Simulation summary

Compound & Space group & Case & Method & Computed direct gap Eg,dir [eV] & measured \\
\hline
ordered Hf0.5Zr0.5O2 & P-4m2, tetragonal & biaxial ε∥ = -0.5%, (110) plane & PBE0 & 6.728 & - \\
alpha-quartz SiO2 & P3221, trigonal & - & PBE+rVV10L & 6.039 & SiO2 (P42/mnm): optical gap = 8.75 eV (single crystal, 290 K, optical absorption threshold) \\
CO2 & P6222, hexagonal & - & r2SCAN+D3(BJ)-ATM & 7.228 & - \\
InAlO3 & P63/mmc, hexagonal & at 1.5 gigapascals & rSCAN & 3.372 & - \\
InAlN2 & Pna21 & - & DFT-PBE & 1.516 & Al0.5In0.5N (alloy, wurtzite, P63mc): optical gap = 2.56 eV (film, sputtered on sapphire, degenerate n-type 10^20-10^21 cm-3, Burstein-Moss shifted) \\
Ge2Sc2Te5 & P-3m1, trigonal & biaxial ε∥ = +1%, (0001) plane & rev-vdW-DF2 & 0.743 & - \\
ordered Ge0.75Si0.25O2 & P2/m, monoclinic & - & DFT-PBE & 1.897 & - \\
ordered GaTe0.5Se0.5 & P-3m1, trigonal & under uniaxial strain of -1.5% in the [1-100] direction & PBE0 & 1.927 & GaTe0.5Se0.5 (alloy, monoclinic, C2/m): band gap = 1.8 eV (nanostructure, photoluminescence) \\
BiSbSeTe2 & - & sheet & HSEsol & 1.394 & - \\
PbCaTi2O6 & P4/mmm, tetragonal & - & DFT (LDA) & 2.104 & - \\
Al8Te2Se5S & - & sheet & LAK & 2.317 & - \\
Bi2Te3 & - & sheet & DFT (LDA) & 1.099 & - \\
SnPbSi6 & P-42m, tetragonal & - & B3PW91 & 0.750 & - \\
HfGeO4 & Cmmm, orthorhombic & biaxial ε∥ = +3%, (001) plane & GW (G0W0 from PBEsol) & 3.427 & - \\
rocksalt PbTe & - & biaxial ε∥ = -1%, (001) plane & PBE0@PBE & 1.524 & unstrained PbTe (rocksalt, Fm-3m): smallest direct gap = 0.32 eV (300 K, direct) \\
Ba2TiSnO6 & P4/mmm & +3% biaxial strain in the (110) plane & B3LYP & 4.279 & - \\
CdHgZnS3 & P3m1 & -2.4% biaxial strain in the (0001) plane & GW (G0W0 from PBE) & 0.994 & - \\
Zn2SeTe & R3m & +1.5% biaxial strain in the (0001) plane & GW (G0W0 from PBE) & 1.424 & unstrained ZnSe0.5Te0.5 (alloy, F-43m): band gap = 2.3 eV \\
GaSe & - & sheet, biaxial in-plane strain ε = -1.2% & HSE06@PBE & 3.415 & - \\
SnGe3SSe3 & Pm & +3.6% uniaxial strain along [010] & HSE06@PBE & 1.247 & - \\
calcite-type InBO3 & - & - & HSEsol & 4.705 & - \\
SrSnHf2O6 & P4/mmm, tetragonal & at 2 gigapascals & DFT (LDA) & 3.066 & - \\
Ga4SiO8 & C2/m, monoclinic & at 1.5 gigapascals & rev-vdW-DF2 & 2.650 & - \\
Li2PdO2 & Immm & - & r2SCAN0 & 4.774 & - \\
KYSn2O6 & Amm2, orthorhombic & at 5 gigapascals & GLLB-SC & 4.703 & - \\
In2Al2S5O & C2, monoclinic & under uniaxial strain of -1% in the [100] direction & HSE06@PBE & 1.714 & - \\
GaY2N3 & P3m1 & - & DFT-PBE & 0.922 & - \\
wurtzite AlP & - & - & DFT-HSE06 & 3.233 & AlP (zincblende, F-43m): smallest direct gap = 3.63 eV (at zone centre, extrapolated to 0 K) \\
rutile HfO2 & P42/mnm & - & DFT-PBE & 4.118 & HfO2 (monoclinic, P21/c): smallest direct gap = 5.61 eV (powder, 300 K, diffuse reflectance) \\
LaYGa2O6 & Fm-3m, cubic & - & HSE06@PBE & 4.791 & - \\
Pb3As2O8 & C2 & - & DFT-HSE06 & 4.729 & - \\
Mg2CdHg3O6 & R3 & - & DFT-HSE06 & 0.726 & - \\